First-principles data

When orthorhombic TaAgCs2S4 [Fddd] is calculated with r2SCAN+rVV10, the bulk modulus is 19 GPa.
We ran r2SCAN on orthorhombic lanthanum nickel carbide (LaNiC2) [Amm2] and found that its bulk modulus is 141 GPa.
When rhombohedral AlSbF6 [R-3] is calculated with r2SCAN, the bulk modulus is 22 GPa.
We ran r2SCAN on cubic NiCoFe2 [Fm-3m] and found that its bulk modulus is 188 GPa.
We ran PBE on C14 Mg2Tm and found that its bulk modulus is 44 GPa.
We ran r2SCAN on trigonal La2H3Se [P-3m1] and found that its bulk modulus is 74 GPa.
When hexagonal Ta4TiAs3P2 [P6_3/mmc] is calculated with r2SCAN, the bulk modulus is 181 GPa.
When Co3Al3Cr2O12 [R3] is calculated with r2SCAN+U, the bulk modulus is 240 GPa.
When hexagonal ZnEuGe [P6_3/mmc] is calculated with r2SCAN, the bulk modulus is 56 GPa.
We ran r2SCAN on hexagonal Re7B3 [P6_3mc] and found that its bulk modulus is 389 GPa. In the lab, it shows a bulk modulus of 391 GPa (synchrotron X-ray diffraction under pressure).
When Lu2MgGe2 [P4/mbm] is calculated with r2SCAN, the bulk modulus is 84 GPa.
When rhombohedral Tc3ReZrHf [R3m] is calculated with r2SCAN, the bulk modulus is 241 GPa.
We ran r2SCAN on EuIrSb [I41md] and found that its bulk modulus is 86 GPa.
We ran r2SCAN on trigonal AlScBC [P-3m1] and found that its bulk modulus is 176 GPa.
We ran r2SCAN+rVV10 on rhombohedral NaSbTe2 [R-3m] and found that its bulk modulus is 34 GPa.
When α-Pt3Nb is calculated with r2SCAN, the bulk modulus is 271 GPa.